Calculated properties

compound & symmetry & case & functional & remark & result & experimental value \\
\hline
the reaction CH3CH2CHC* → CH3CHCHC* + H* on Pt(111) & - & - & rev-vdW-DF2 & this method missed its lab check & activation barrier from the adsorbed reactant 0.84 eV & - \\
w-AlN & - & Ge_{Al}–Ge_{Al} complex, charge +1, spin 1/2, about Cs symmetry, nucleus: Ge with 4 N at 1.94 to 2.20 Å, part of the defect and with the most spin & PBEsol on HSE06 geometries & this charge is never the stable one & quadrupole coupling eQVzz/h of ⁷³Ge 8.55 MHz; net spin on the atom (in its Voronoi cell) 0.260 electrons & - \\
C & Fd-3m & N on C's site, net spin 0 μB at charge +1 and 1 μB at charge 0 & HSE06 hybrid DFT & such values missed their lab check & emission width at 0 K (hole capture at charge 0) 0.56 eV & - \\
alpha-quartz SiO₂ & P3₂21 & Ge_{Si}–Oᵢ complex, global-minimum configuration found for each charge state & DD-r2SCAN & not checked against measurements & transition level above valence band (-1/-2) 6.18 eV; pressure coefficient of the transition level's height above the valence band (-1/-2) 135 meV/GPa; pressure coefficient of the transition level's depth below the conduction band (-1/-2) -6 meV/GPa & - \\
AbA–BcB–CaC–BcB–AbA-stacked 5-layer WSe₂ slab & - & atomic planes listed from the bottom, A/B/C for anions and a/b/c for cations & rev-vdW-DF2 & not checked against measurements; sensitive to the choice of valence shells & interlayer binding energy (per interface) 22.48 meV/Å² & - \\
TiSi & Pnma & Cu diffusing interstitially, a > c > b & r2SCAN meta-GGA & not checked against measurements & migration barrier (along [010]) 2.16 eV; migration barrier (in all three dimensions) 2.53 eV; solution energy at the highest saddle (against bulk Cu) 4.77 eV & - \\
adsorbed Sb4 cluster on the basal plane of monolayer 1T-PtSe₂ & - & no chemical reaction with the support & rev-vdW-DF2 & the same calculation in r2SCAN+rVV10 missed its lab check & energy of the heaped or upright form less the flat-lying form -1.31 eV & - \\
the product complex of the gas-phase abstraction Al(C2H5)3 + NH2 → Al(C2H4)(C2H5)2 + NH3 & - & doublet & PBE0-D3(BJ)//ωB97X-D3(BJ) & not checked against measurements & enthalpy at 298 K relative to the separated reactants -162.3 kJ/mol & - \\
an extra La atom in amorphous WO3 & - & charge +3, Fermi level at mid-gap, mean over cells' lowest sites & r2SCAN+rVV10 on r2SCAN geometries & not checked against measurements; a learned potential made the glass; the glass settled further in some cells & solution energy (against bulk La) -11.42 eV; solution energy (against a free La atom) -15.63 eV & - \\
Mo(NH₂)I₄(a) + H(a) → Mo(NH₂)I₃(a) + HI(a) step on a β-Mo₂N(001) slab with both Mo and N in the terminating layer & - & - & optB88-vdW//rev-vdW-DF2 & this method puts whole depositions too far uphill; close to its periodic image, so may depend on the cell's size; the program warned about an electronic state & reaction energy (each species adsorbed separately) 1.10 eV & - \\
zinc-blende Si₀.₅Ge₀.₅ & - & V_{Si}–Hᵢ complex, ordered alloy, total magnetic moment 0 μB for q = +1 and 1 μB for q = 0 & HISS & the carrier changes its orbital on the way; from an extrapolated curve; such barriers missed their lab check, and real ones can be far lower & classical capture barrier from the configuration-coordinate curves (electron capture at charge +1) 1.65 eV & - \\
amorphous Ga-Zn-O with Ga:Zn = 1:5 & - & O atom (bonded to 1 Ga and 3 Zn; 3.46 Å from the defect) at interstitial H (charge +1; as a hydroxyl; nearest metals Zn at 2.4 Å, Ga at 2.5 Å, Zn at 2.6 Å, Zn at 2.6 Å and Zn at 2.8 Å) & HSE06 on r2SCAN geometries & such values missed their lab check; a learned potential made the glass; includes a lasting rearrangement of the glass & quadrupole coupling C_Q of ¹⁷O 2.89 MHz & - \\
amorphous In-Ga-O with In:Ga = 1:1 & - & O atom (bonded to 2 In and 1 Ga; 3.19 Å from the defect) at an O vacancy (charge 0; the missing O was bonded to 3 In and 1 Ga; nearest metals In at 1.7 Å, In at 2.0 Å, In at 2.4 Å, Ga at 2.4 Å and Ga at 3.4 Å) & LAK on r2SCAN geometries & such values missed their lab check; a learned potential made the glass & quadrupole coupling C_Q of ¹⁷O 3.69 MHz & - \\
IrSi & Pnma & (101) face, MnP-type, b < a < c convention, 16.6 Å slab, 1×1-relaxed, 0.98 Å spacing between the planes at the cut, Si outermost on both faces & r2SCAN meta-GGA & - & work function 5.22 eV & IrSi (Pnma): work function 5.08 eV (photoemission in UHV) \\
gas-phase dissociative ionization e⁻ + Zr(NMe2)(OH)2 → Zr(OH)2 + NMe2⁺ (rearranged) + 2 e⁻ & - & - & ωB97M-V//ωB97X-D3(BJ) & not checked against measurements; a ground state's spin is unsure & thermochemical threshold energy at 0 K 9.80 eV & - \\
bare monoclinic-phase HfO₂ (001) substrate & - & C atom (in C4F4; bonded to F and C, and to O of the surface) of reacted hexafluorobutadiene (split into C4F4 (on Hf and O) and 2 × F (on Hf)), coverage 0.95 × 10¹⁴ cm⁻² & PBEsol ΔSCF on r2SCAN+rVV10 geometries & not checked against measurements; the surface is metastable, as it has a lower form; other products may be lower; less sure, as electrons probably drifted into a level that the hole pulls down & core-level C 1s binding-energy shift (relative to C bonded to 2 F and C in gaseous C4F6) -0.53 eV & - \\
amorphous In-Zn-O with In:Zn = 1:3 & - & O atom (bonded to 1 In and 3 Zn; 2.97 Å from the defect) at an O vacancy (charge 0; the missing O was bonded to 1 In and 3 Zn; nearest metals In at 1.7 Å, Zn at 1.8 Å, Zn at 2.1 Å, Zn at 2.5 Å and In at 3.3 Å) & r2SCAN meta-GGA & such values missed their lab check; a learned potential made the glass; it may ionize in a larger cell & quadrupole coupling C_Q of ¹⁷O 4.45 MHz; field-gradient asymmetry η 0.45 & - \\
SiHI₃ on the Co/Si-terminated (110) surface of CoSi₂ & - & - & rev-vdW-DF2 & some starts fell apart, so it may be short-lived & zero-point energy change on adsorption 0 eV; net Bader charge on the adsorbate 0.13 e; work function change on adsorption (one adsorbate per 1.21 nm²) -0.89 eV; highest harmonic wavenumber of the adsorbate 2152 cm-1 & - \\
tetragonal SrTiO₃ & I4/mcm & point defect Mn_{Ti}, q = -2, S = 5/2, approximately Ci symmetry & HSE06 hybrid DFT & some of the distortion may be the host's own & net spin on all the Mn atoms 4.50 electrons; net spin on all the O atoms 0.28 electrons; net spin on all the Sr atoms 0.00 electrons; net spin on all the Ti atoms 0.22 electrons & - \\
SiH₃Cl* dissociation to SiH₂Cl* and H* on the Ni/Si-terminated NiSi(111) surface at a preadsorbed CO coverage of 8.6 nm⁻² & - & A = 1.16 nm² & RPBE//rev-vdW-DF2 & the surface itself rearranges; the layer rearranges into a higher form than its reference, and a lower one may exist & reverse activation barrier from the separately adsorbed products 1.59 eV & - \\
wurtzite GaN & - & Fe_{Ga}–Ge_{Ga} complex, charge +1, spin 5/2, about Cs symmetry, nucleus: N with 3 Ga at 1.94 to 1.95 Å and 1 Fe at 1.95 Å, 1.95 Å from the atom with the most spin, mean of 2 alike & r2SCAN on HSE06 geometries & in a test radical the isotropic part was over 25% off the all-electron value & isotropic ¹⁴N hyperfine coupling a 6.11 MHz; axial ¹⁴N hyperfine coupling b (A∥ = a + 2b) 1.06 MHz & - \\
F-covered monoclinic ZrO₂(1̄11), 18.0 F atoms/nm² & - & ligand transfer F* + BBr3 → Br* + BFBr2, which hands Br to a top Zr atom (originally bonded to 5 F and 3 O), cell area 1.33 nm² & transition-state theory on rev-vdW-DF2//r2SCAN+rVV10 & r2SCAN+rVV10 missed its lab check on barriers; a higher saddle may lie on the way; the starting site has a lower form; the surface is metastable, as it has a lower form & log10 of the rate of crossing the barrier in s⁻¹ (from the gas at 1 Torr, per free site, 150 °C) -1.8; log10 of the rate of crossing the barrier in s⁻¹ (from the gas at 1 Torr, per free site, 250 °C) -1.3; log10 of the rate of crossing the barrier in s⁻¹ (from the gas at 1 Torr, per free site, 350 °C) -0.9; log10 of the rate constant of crossing the barrier in s⁻¹ (from the adsorbed state, 150 °C) 6.2; log10 of the rate constant of crossing the barrier in s⁻¹ (from the adsorbed state, 250 °C) 7.3; log10 of the rate constant of crossing the barrier in s⁻¹ (from the adsorbed state, 350 °C) 8.1 & - \\
alpha-Al₂O₃ & R3̄c & Hf_{Al}–Mg_{Al} complex, charge +1, spin 1/2, about C1 symmetry, nucleus: Mg with 6 O at 1.89 to 2.36 Å, part of the defect, 2.36 Å from the atom with the most spin & HSE06 hybrid DFT & the isotropic part lacks core polarization & isotropic ²⁵Mg hyperfine coupling a 2.02 MHz; axial ²⁵Mg hyperfine coupling b (A∥ = a + 2b) -0.40 MHz & - \\
reaction Si2H6* + F* → SiH3SiH2* + HF* on Si-terminated PtSi(011) (axes b < a < c) precovered with 5.1 F per nm² & - & A = 1.58 nm² & RPBE//rev-vdW-DF2 & it may split as it lands; the surface itself rearranges; only an estimate, as no saddle converged & activation barrier from the separately adsorbed reactants 2.17 eV & - \\